rev-vdW-DF2 gives Si2CGe (P-6m2) a unit cell dimension a of 3.622 Å, a c-axis length of 7.217 Å, a volumetric mass density of 2.851 g/cm^3 and a nearest-neighbor distance averaged over all atoms of 2.091 Å.
MACE-MPA-0 (machine-learned potential) predicts that HfZrGe2O8 (P-4m2) has a volume per atom of 10.9 A^3/atom.
BLYP+D3(BJ) gives theta-aluminum oxide (uniaxially strained by -0.8% along [010]) a directionally averaged hole effective mass (harmonic mean) of 3.528 m₀.
GW (G₀W₀@PBE) gives rock-salt silver(I) bromide a calculated energy band gap of 1.82 eV. Measurements on it find a band gap of 2.5 eV (powder, UV-vis diffuse reflectance).
HSE06+D3(BJ)-ATM predicts that BaSrHf2O6 (Imm2) (at a pressure of 5 GPa) has a calculated energy band gap of 5.58 eV.
HSE06@PBE predicts that Ag2SiTeO6 (R3) ((0001) in-plane biaxial strain of +2.4%) (remark: doubtful: the step to a band edge, which was taken from another method's bands, may not hold here) has a calculated minimum direct band gap of 1.855 eV.
PET-OMAD-S (machine-learned potential) predicts that ScCdInC2 (P-4m2) has a formation energy of 0.78 eV per atom.
PBE0@PBE gives Ge3Si3N8 (P31c) (+2% biaxial strain in the (0001) plane) a calculated minimum direct band gap of 5.429 eV.
DFT (LDA) gives GdYO3 (P3m1) a formation energy of -3.91 eV per atom.
SCAN predicts that Ti2MoN3 (Immm) (at 12 GPa) has a mean density of states in a window of roughly ±0.2 eV centred on EF of 0.399 states/eV per atom.
DFT-r2SCAN predicts that Ti3Nb3Al2C4 (P3m1) has a volume per atom of 13.1 A^3/atom.
PET-OMAD-S (machine-learned potential) predicts that GaIn4As5 (Cm) has a lowest zone-center optical phonon frequency (negative if imaginary) of 46.06 cm^-1.